compound & symmetry & method & volume [Å³/atom] & observed \\
\hline
Zr2Zn3 & Cmcm & DFT (PBEsol) & 17 & - \\
BiInO3 & R3c & DFT (PBEsol) & 14 & BiInO3 (Pna21): volume 13.99 Å³/atom (diffraction) \\
Ag$_8$Au & I4/mmm & EAM (force field) & 17 & - \\
Bi$_2$Sb$_4$Se$_9$ & P-1 & r²SCAN+D3(BJ) & 28 & - \\
rock salt lanthanum monosulfide & - & DFT (PBEsol) & 24 & volume 24.24 Å³/atom (diffraction) \\
AgKLiO$_4$V & I-4 & DFT (PBEsol) & 13 & - \\
Al$_5$Fe$_2$Ti & I4/mmm & EAM (force field) & 16 & - \\
In$_3$BiSSeTe$_4$ & Cm & rVV10 & 31 & - \\
AlBIn$_2$Sb$_4$ & Cm & r2SCAN meta-GGA & 29 & - \\
TaW2B6 & R-3m & DFT (PBEsol) & 9 & - \\
BaCu4P2 & C2/m & r²SCAN+SOC & 17 & - \\
Cs$_4$O$_4$Pt & I4/m & r2SCAN meta-GGA & 24 & - \\